Calculated properties

crystal; symmetry; case; theory; result; experiment
NaLi7O4; P-43m; -; GGA-PBE; cell length a 4.782 angstrom; -
TaNbW₂S₈; P1, no. 1; -; PBE+D3(BJ); "cell length a 3.231 angstrom; b-axis lattice constant 5.609 angstrom; length of lattice vector c 12.39 angstrom"; -
tantalum carbide; P6₃mc, no. 186; -; GGA-PBEsol; "cell length a 3.407 angstrom; length of lattice vector c 16.42 angstrom"; -
tin dioxide; P3₁21, no. 152; -; GGA-PBEsol; "cell length a 5.236 angstrom; length of lattice vector c 6.248 angstrom; density 5.062 g cm⁻³; average nearest-neighbor distance 1.951 angstrom; shortest interatomic contact 1.951 angstrom"; SnO2 (cassiterite, P42/mnm): density = 6.992 g/cm³ (X-ray density)
silver nitrite; Imm2, no. 44; Hg_Ag center, 1 in 8; r²SCAN+D3(BJ); "cell length a 3.165 angstrom; length of lattice vector c 5.194 angstrom; mean distance between the dopant and its 3 nearest neighbours 2.512 angstrom; atomic volume change ΔΩ/Ω0 1.667 %"; -
WMoS₂Te₂; P3m1, no. 156; P_S center (next to 3 W), 12.5% P; PBE+D3(BJ); "cell length a 3.328 angstrom; length of lattice vector c 12.57 angstrom; mean distance between the dopant and its 3 nearest neighbours 2.417 angstrom; atomic volume change ΔΩ/Ω0 -0.647 %"; -
CoNiB; Fmmm, no. 69; -; GGA-PBEsol; "cell length a 4.152 angstrom; b-axis lattice constant 6.935 angstrom; length of lattice vector c 6.987 angstrom; density 8.480 g cm⁻³; average nearest-neighbor distance 2.097 angstrom; shortest interatomic contact 2.076 angstrom"; -
In₂GaAl₃N₆; P3m1, no. 156; Se_N center (site 6 of 6), 4.17% Se; LDA; "cell length a 3.041 angstrom; length of lattice vector c 15.17 angstrom; mean distance between the dopant and its 6 nearest neighbours 2.404 angstrom; atomic volume change ΔΩ/Ω0 4.557 %"; -
Hf3WAl2C2; P3m1; Si substituting for C (next to 3 Hf and 3 W), 25% Si; r²SCAN; "cell length a 3.200 angstrom; length of lattice vector c 14.60 angstrom; mean distance between the dopant and its 6 nearest neighbours 2.600 angstrom; atomic volume change ΔΩ/Ω0 4.439 %"; -
HfSnO₄; Cmmm, no. 65; -; GGA-PBE; "cell length a 6.858 angstrom; b-axis lattice constant 6.910 angstrom; length of lattice vector c 3.228 angstrom"; -
Pb₂AlTaO₆; P4/mmm, no. 123; Cl_O center (next to 1 Al and 1 Ta), 1 in 18; GGA-PBE; "cell length a 3.885 angstrom; length of lattice vector c 9.476 angstrom; mean distance between the dopant and its 2 nearest neighbours 2.783 angstrom; atomic volume change ΔΩ/Ω0 13.84 %"; -
ordered Ge₀.₅Si₀.₅O₂; C222₁, no. 20; vanadium substitutional on Ge, 1 in 4; GGA-PBEsol; "cell length a 7.183 angstrom; b-axis lattice constant 7.204 angstrom; length of lattice vector c 6.978 angstrom; mean distance between the dopant and its 4 nearest neighbours 1.778 angstrom; atomic volume change ΔΩ/Ω0 2.906 %"; -
Mo4S3Te5; Cm; As substituting for S (site 3 of 3), 8.33% As; r²SCAN+rVV10; "cell length a 27.93 angstrom; b-axis lattice constant 3.411 angstrom; length of lattice vector c 5.891 angstrom; mean distance between the dopant and its 3 nearest neighbours 2.550 angstrom; atomic volume change ΔΩ/Ω0 -0.477 %"; -
HfTi3Si3Ge; Pm; Zr substituting for Ti (site 3 of 3), 1 in 12; r²SCAN; "cell length a 5.106 angstrom; b-axis lattice constant 3.697 angstrom; length of lattice vector c 6.694 angstrom; mean distance between the dopant and its 7 nearest neighbours 2.744 angstrom; atomic volume change ΔΩ/Ω0 1.165 %"; -
In₂NAs; R3m, no. 160; Sn_In center (3-fold site), 12.5% Sn; GGA-PBEsol; "cell length a 3.896 angstrom; length of lattice vector c 19.65 angstrom; mean distance between the dopant and its 3 nearest neighbours 2.273 angstrom; atomic volume change ΔΩ/Ω0 1.151 %"; -
ordered Hf₀.₅Zr₀.₅N; P4/mmm, no. 123; As_N center (next to 2 Hf and 4 Zr), 1 in 16; GGA-PBEsol; "cell length a 3.244 angstrom; length of lattice vector c 4.586 angstrom; mean distance between the dopant and its 6 nearest neighbours 2.471 angstrom; atomic volume change ΔΩ/Ω0 4.325 %"; -
W₂MoSi₆; Fmmm, no. 69; -; GGA-PBE; "cell length a 4.558 angstrom; b-axis lattice constant 7.866 angstrom; length of lattice vector c 13.68 angstrom"; -
BaCaTi₂O₆; P4mm, no. 99; -; GGA-PBE; "cell length a 3.890 angstrom; length of lattice vector c 8.633 angstrom"; -
InAlAsBi; R3m, no. 160; Si_As center, 1 in 7; r²SCAN; "cell length a 4.390 angstrom; length of lattice vector c 21.70 angstrom; mean distance between the dopant and its 4 nearest neighbours 2.546 angstrom; atomic volume change ΔΩ/Ω0 -0.267 %"; -
RuCoAl₂; Fm-3m, no. 225; Fe_Ru center, 1 in 8; GGA-PBE; "cell length a 5.852 angstrom; mean distance between the dopant and its 8 nearest neighbours 2.496 angstrom; atomic volume change ΔΩ/Ω0 -0.872 %"; -
hafnium tetrachloride; P2/c, no. 13; -; PBE+D3(BJ); "cell length a 6.307 angstrom; b-axis lattice constant 7.388 angstrom; length of lattice vector c 6.175 angstrom; density 3.899 g cm⁻³; average nearest-neighbor distance 2.376 angstrom; conventional unit cell angle β 108.5 degrees"; a = 6.327, b = 7.377, c = 6.2 Å (diffraction, on the paper's own axes), density = 3.9 g/cm³
BaHfTe₃; Pnma, no. 62; -; GGA-PBEsol; "cell length a 8.015 angstrom; b-axis lattice constant 11.04 angstrom; length of lattice vector c 7.465 angstrom; density 7.026 g cm⁻³; average nearest-neighbor distance 2.956 angstrom; shortest interatomic contact 2.840 angstrom"; -
In2Ga3As5; F222; Ge substituting for Ga (site 1 of 2), 1 in 9; GGA-PBEsol; "cell length a 5.843 angstrom; b-axis lattice constant 5.843 angstrom; length of lattice vector c 29.34 angstrom; mean distance between the dopant and its 4 nearest neighbours 2.521 angstrom; atomic volume change ΔΩ/Ω0 1.002 %"; -
RuNi2Cu2; C2/m; -; GGA-PBEsol; "cell length a 7.950 angstrom; b-axis lattice constant 3.547 angstrom; length of lattice vector c 5.660 angstrom; density 10.01 g cm⁻³; average nearest-neighbor distance 2.491 angstrom; conventional unit cell angle β 134.1 degrees"; -